Computed values

When ordered Ga$_{0.5}$In$_{0.5}$P$_{0.5}$As$_{0.5}$ in #25 (at 1 GPa) is calculated with PBEsol, the theoretical band gap E$_{g}$ is 0.34 eV. We ran HSE06 on Co$_{3}$NiAl$_{2}$ in #8 (+1.6% biaxial strain in the (100) plane) and found that its theoretical band gap E$_{g}$ is 0.00 eV. When rutile stannic oxide in #136 (+2.25% shear strain between [110] and [001]) is calculated with evGW@r2SCAN, the theoretical band gap E$_{g}$ is 3.61 eV. Experiment gives unstrained SnO2 (P42/mnm) a band gap of 3.47 eV (298 K). When Au2CO3 in P21/m is calculated with PBEsol, the theoretical band gap E$_{g}$ is 0.32 eV. When Nb$_{4}$Mn$_{4}$Ni$_{4}$Tl$_{3}$Ga in #215 is calculated with HSE06 (remark: not the ground state), the theoretical band gap E$_{g}$ is 0.00 eV. We ran GW (G0W0 from r2SCAN) on C$_{10}$H$_{6}$S$_{2}$ in #2 (at 0.5 GPa) and found that its theoretical band gap E$_{g}$ is 4.40 eV. We ran BEEF-vdW on beta-magnesium molybdate (-2.25% biaxial strain in the (001) plane, other dimensions held) and found that its theoretical band gap E$_{g}$ is 3.82 eV. In the lab, unstrained MgMoO4 (C2/m) shows a band gap of 4.97 eV (single crystal, optical absorption edge). When MgLaLuO$_{4}$ in #39 (at 6 GPa) is calculated with HSE06@PBE, the theoretical band gap E$_{g}$ is 5.85 eV. We ran HSE06 on Pb$_{3}$C in #67 and found that its theoretical band gap E$_{g}$ is 0.00 eV. When C$_{4}$H$_{9}$N$_{7}$ in #11 (at 2 GPa) is calculated with EV93, the theoretical band gap E$_{g}$ is 5.05 eV. When FeMn$_{2}$Ni in #10 is calculated with r2SCAN+SOC, the theoretical band gap E$_{g}$ is 0.00 eV. We ran PBE0 on Au2InAlSSe3 in P1 and found that its theoretical band gap E$_{g}$ is 3.12 eV.